Calculated properties

| Crystal | Space group | System | measured | Functional | Remark | Cell volume per atom [Å^3/atom] |
|---|---|---|---|---|---|---|
| Pd8Cu | I4/mmm | - | - | r2SCAN+rVV10 | - | 14.4 |
| TiFe4Zn | F-43m | +1.6% biaxial strain in the (110) plane | - | PET-OMat-S (machine-learned potential) | - | 12.7 |
| C12H4Cl4S4 | P21/c | at 1 GPa | C12H4Cl4S4 (P21/c) at ambient pressure: volume = 14.94 Å³/atom (123 K, diffraction) | r2SCAN+D3(BJ) | - | 13.7 |
| KMnBiCl6 | P312 | - | - | PBEsol | - | 29.9 |
| Ca2BiInS5 | Cmc21 | - | - | HSE06 | - | 23.6 |
| Ag2CdSiTe4 | Aem2 | - | - | PBEsol | doubtful: it relaxed to a cell whose proportions differ from the given one's by over 8% | 30.7 |
| Pd7GeSi6 | P4/mmm | - | - | PBEsol | - | 14.2 |
| Sc8ZrN6 | R-3 | under 3 GPa | - | HSE12s | - | 13.8 |
| InSbSe4 | P-1 | - | - | PBEsol | - | 25.2 |
| AgErS2 | R-3m | - | - | PBEsol | - | 19.9 |
| SrGeF | R-3m | - | - | r2SCAN | - | 20.9 |
| CdSiN2 | R-3m | - | - | MACE-MPA-0 (machine-learned potential) | - | 16.1 |
| MoRu2Ni | P4/mmm | under uniaxial strain of +1.6% in the [100] direction | - | PBEsol | - | 13.1 |
| Pd8Zn2Sb | C2/m | - | - | r2SCAN | - | 15.2 |
| Co2Pd3Pt4 | C2/m | - | - | PBEsol | - | 14.0 |
| C8H6S2 | P21/c | - | volume = 11.96 Å³/atom (173 K, diffraction) | HSE06+D3(BJ) | - | 11.5 |